Al5 As6 In1 in P$\bar{3}$1m, No. 162; PET-OMAD-S (machine-learned potential); polycrystalline shear modulus in the Voigt-Reuss-Hill approximation: 22.52 GPa; Young's modulus E in the Hill approximation: 61.96 GPa; highest Γ-point phonon frequency of the simulation cell: 329.6 1/cm; energy relative to the composition-weighted average of AlAs and InAs in their P63/mmc forms: 27.74 meV atom⁻¹; ν (Hill average): 0.375; polycrystalline longitudinal sound velocity: 4.698 km s⁻¹
Be5 Zr1 in P6/mmm, No. 191; r²SCAN; phonon-induced electrical resistivity parallel to the basal plane at 300 K: 31.02 μΩ cm; phonon-limited resistivity along the c axis at 300 K: 30.53 μΩ cm; electron-phonon coupling strength λ: 0.480; electronic mean free path ℓ at 300 K: 9.259 nm
NiCo2Si3 in P4/mmm; PBEsol; ΔE$_{f}$: -0.49 eV atom⁻¹
Ti1 V1 W2 in P4/mmm, No. 123; SevenNet-l3i5 (machine-learned potential); lowest Γ-point phonon frequency excluding acoustic modes (imaginary reported as negative): 107.2 1/cm
Ru1 Zr2 in I4/mmm, No. 139; SCAN; volume per atom: 18.9 Å3/atom
Ca1 Mg3 Te4 in Pm$\bar{3}$m, No. 221; r²SCAN; hole conductivity effective mass (directional harmonic mean): 0.312 m0; highest Γ-point phonon frequency of the simulation cell: 223.0 1/cm; energy relative to the composition-weighted average of CaTe and MgTe in their Fm$\bar{3}$m forms: 45.44 meV atom⁻¹
Nb1 Rb1 Te2 in P$\bar{6}$m2, No. 187; PET-OMat-S (machine-learned potential); average lattice thermal conductivity at 300 K: 3.299 W m⁻¹ K⁻¹; in-plane (⊥ c) lattice thermal conductivity at 300 K: 4.005 W m⁻¹ K⁻¹; phonon thermal conductivity along the c-axis at 300 K: 1.886 W m⁻¹ K⁻¹; mean phonon thermal conductivity κ$_{ph}$ at 300 K, excluding phonon-isotope scattering: 3.329 W m⁻¹ K⁻¹
ordered In$_{0.5}$Al$_{0.5}$N in R3m, No. 160; SevenNet-0 (machine-learned potential); volume per atom: 13.3 Å3/atom
SrCaWMoO8 in I-4; PBEsol (remark: doubtful); hole conductivity effective mass (directional harmonic mean): 2.286 m0
Mg2HgZn2Se5 in I-4m2, at 0.5 GPa; PBEsol (remark: doubtful); ⟨ε$_{∞}$⟩: 7.057; polarization-averaged long-wavelength refractive index: 2.656
S1 Se1 Zr1 in Pnma, No. 62; HSE06; calculated band gap: 1.47 eV [measured: S1 Se1 Zr1 (alloy, P-3m1): band gap 1.32 eV (optical absorption)]
Co6 Fe2 La3 Ru1 in C2/m, No. 12; PBEsol (remark: doubtful: it relaxed to a cell whose proportions differ from the given one's by over 8%); energy relative to the composition-weighted average of LaRuCo$_{2}$ and LaFeCo$_{2}$ in their R$\bar{3}$m forms: -1.965 meV atom⁻¹; ν (Hill average): 0.328; polycrystalline longitudinal sound velocity: 4.600 km s⁻¹; polycrystalline transverse sound velocity: 2.326 km s⁻¹; θ$_{D}$^el: 300.1 K